HSEsol run on Zr2Si in I4/mcm, no. 140 finished: density of states within about 0.4 eV of the Fermi level = 0.389 states/eV per atom
r²SCAN run on Mg4La2IrRh in Amm2, Li substituting for Mg (next to 2 Ir, 5 La, 4 Mg and 1 Rh), 1 in 12 finished: density of states within about 0.4 eV of the Fermi level = 0.621 states/eV per atom
LDA run on CoCuSnBi in P3m1, no. 156, V_Bi[0] defect, 36-atom host supercell finished: density of states within about 0.4 eV of the Fermi level = 0.724 states/eV per atom
r²SCAN run on NbIrCo2 in P4/mmm finished: lattice constant a = 3.730 Å, lattice constant c = 3.692 Å
r2SCAN+SOC run on Ta3Mo in Pmma finished: formation energy = -0.11 eV/atom
LDA run on AgBr, (110) film, about 14 Å thick, with Rb for the outermost Ag finished: ionization energy = 1.95 eV
HISS+SOC run on orthorhombic CaSnO3, (100) facet, film thickness 5.7 Å finished: ionization energy = 7.29 eV; vs experiment: CaSnO3 (Pnma): ionisation energy 8.207 eV (film, 17 nm, in situ UPS)
HSE12s run on SrPt2Zn3 in P6/mmm finished: density of states within about 0.4 eV of the Fermi level = 0.322 states/eV per atom
CHGNet 0.3.0 (machine-learned potential) run on CsCl-type CaHg in Pm-3m, (110) surface, 10.5 Å film finished: surface energy = 0.33 J/m2
r2SCAN+rVV10 run on HfNi6Si4 in P-6m2, no. 187, H_i[0] defect, 33-atom host supercell finished: density of states within about 0.4 eV of the Fermi level = 0.427 states/eV per atom
PBEsol run on Y2AgNi3Ge4 in C222, no. 21, Al_Ge defect (site 2 of 3), 1 out of 12 finished: substitution energy = -0.10 eV
LDA run on CaTiF6 in Fm-3m finished: volume = 16.7 Å³/atom; vs experiment: CaTiF6 (R-3m): volume 16.99 Å³/atom (diffraction)
r²SCAN run on TaVO5 in Pnma, no. 62, Mo_V defect, 1 out of 4 finished: substitution energy = 2.14 eV
TASK run on Mn3ReO6 in P21/c, (010) surface, 10.5 Å film (remark: not the ground state; doubtful) finished: electron affinity = 4.65 eV
PBEsol run on Mg4Pt2InAl in P-6m2, no. 187 finished: formation energy = -0.59 eV/atom
r²SCAN run on UMn4P2 in P4_2/mnm, no. 136, (100) facet, film thickness 10.4 Å (remark: doubtful: the cells may be in different spin or electronic states, so their differences needn't come from the stated change) finished: surface energy = 2.52 J/m2